Simulation summary

PBE+D3(BJ) gives a sheet of Janus SnSSe [P3m1] (3 layers) (remark: doubtful) an E_vac − E_CBM of 5.71 eV. DFT-r2SCAN gives the (112̄0) facet of Y₃C₂I [P3̄m1, trigonal] (thickness t = 3.7 Å) an E_vac − E_CBM of 1.84 eV. DFT-PBE gives the (010) facet of Ge₂N₂O [Cmc2₁, orthorhombic] (thickness t = 11.7 Å) an E_vac − E_CBM of 4.98 eV. DFT-PBEsol gives a 2D sheet of InS an E_vac − E_CBM of 4.48 eV. DFT-r2SCAN predicts that the (100) facet of Cd₃SSeTe [Imm2, orthorhombic] (thickness t = 4.4 Å) has an E_vac − E_CBM of 3.65 eV. Measurements on InAs (cubic, F-43m) find an electron affinity of 4.9 eV. DFT-r2SCAN predicts that the (112̄0) facet of wurtzite InAs (thickness t = 12.9 Å) has an E_vac − E_CBM of 4.13 eV. DFT-PBE gives the (001) surface of NaH [Fm-3m] (7.2 Å film) an E_vac − E_CBM of 0.94 eV. DFT-PBEsol gives the (100) surface of ZrGeO4 [C2/m] (5.6 Å film) an E_vac − E_CBM of 3.05 eV. DFT-PBE gives the (112̄0) facet of GeSi₃ [P3m1, trigonal] (hydrogen-terminated film, 3.8 Å thick) an E_vac − E_CBM of 2.55 eV. PBE0@PBE gives the (100) facet of orthorhombic MgSiN₂ [Pna2₁, orthorhombic] (thickness t = 10.6 Å) an E_vac − E_CBM of 1.94 eV. DFT (LDA) predicts that a 2D sheet of CdCl₂ [R3̄m, rhombohedral] (1 layer thick) has an E_vac − E_CBM of 4.47 eV. DFT-PBEsol predicts that the (010) surface of GaAlSe3 [Cc] (10.3 Å film) has an E_vac − E_CBM of 4.33 eV. Experiment gives SnO (P4/nmm) an electron affinity of 3.8 eV (printed film about 4 nm thick, UPS). vdW-DF-cx predicts that a 2D sheet of alpha-SnO (2-layer-thick film) has an E_vac − E_CBM of 3.38 eV. DFT-HSE06 gives the (112̄0) facet of Hg₂SSe [P3m1, trigonal] (thickness t = 6.4 Å) an E_vac − E_CBM of 4.18 eV. In the lab, the (110) surface of GaP (F-43m) shows an electron affinity of 3.74 eV ((110) face, photoemission ionisation energy less the band gap). DFT-PBEsol predicts that the (110) facet of GaP (thickness t = 3.9 Å) has an E_vac − E_CBM of 3.60 eV. HSE06@PBE gives the (110) facet of SnSiO₄ [I4₁/amd, tetragonal] (thickness t = 4.6 Å) an E_vac − E_CBM of 5.92 eV. PW91 predicts that a (110)-oriented slab of InBi (~10 Å thick) has an E_vac − E_CBM of 4.04 eV. DFT-r2SCAN gives a 2D sheet of ZrSn₃Se₈ an E_vac − E_CBM of 5.84 eV. DFT-PBEsol gives the (112̄0) facet of In₂GaAlSb₄ [P3m1, trigonal] (thickness t = 6.7 Å) an E_vac − E_CBM of 4.42 eV. DFT-PBEsol predicts that the (112̄0) facet of PbMgSSe [R3m, rhombohedral] (thickness t = 8.0 Å) has an E_vac − E_CBM of 3.35 eV. Experiment gives BN (cubic, F-43m) an electron affinity of -0.3 eV. DFT-PBE gives the (112̄0) facet of wurtzite BN (thickness t = 7.7 Å) an E_vac − E_CBM of 2.65 eV. PBE0@PBE predicts that a (101̄0)-oriented slab of CdSe (thickness ~15 Å, S replacing the outermost Se atoms) has an E_vac − E_CBM of 4.17 eV. HSE06@PBE predicts that the (010) surface of HfZrO4 [Pc] (5.2 Å film) has an E_vac − E_CBM of 2.69 eV. PW91 predicts that the (001) surface of LiAlO2 [P41212] (6.3 Å film) has an E_vac − E_CBM of 2.58 eV.